DFT results

B$_{2}$Ga$_{5}$InN$_{8}$ (space group R3m, No. 160) by r2SCAN -> volume 10.5 Å^3/atom
RbNaS (space group P-6m2) by LDA -> volume 27.4 Å^3/atom [lab value: RbNaS (P4/nmm): volume 27.78 Å³/atom (diffraction)]
AuGa$_{2}$In (space group P4/mmm, No. 123) by vdW-DF2 (remark: doubtful: it relaxed to a cell whose proportions differ from the given one's by over 8%) -> volume 25.9 Å^3/atom
ScAlN2 (space group R3m), at 16 GPa by r2SCAN -> volume 11.5 Å^3/atom
beta-MoB2 (space group R-3m) by PBEsol -> volume 9.0 Å^3/atom [lab value: MoB2 (P6/mmm): volume 8.27 Å³/atom (diffraction)]
TaMo2S5Se (space group P3m1) by HSE06+D3(BJ) -> volume 17.4 Å^3/atom
CTa$_{2}$Zn (space group R-3m, No. 166) by TM -> volume 14.1 Å^3/atom
Ag$_{3}$ScSr$_{2}$ (space group P4/mmm, No. 123) by r²SCAN+D3(BJ)+SOC -> volume 25.1 Å^3/atom
Cu$_{2}$Ni$_{3}$Y (space group P6/mmm, No. 191) by HSE12s+SOC -> volume 13.9 Å^3/atom
BaCoO$_{2}$ (space group Cmcm, No. 63) by r2SCAN -> volume 16.2 Å^3/atom [lab value: BaCoO2 (P3121): volume 16.62 Å³/atom (diffraction)]
A15 PtTi$_{3}$, under 4.5 GPa by MEAM (force field) -> volume 16.1 Å^3/atom [lab value: PtTi3 (Pm-3n) at ambient pressure: volume 15.91 Å³/atom (diffraction)]
Br$_{5}$Rb$_{4}$Tl (space group I4, No. 79) by HSE12s -> volume 41.2 Å^3/atom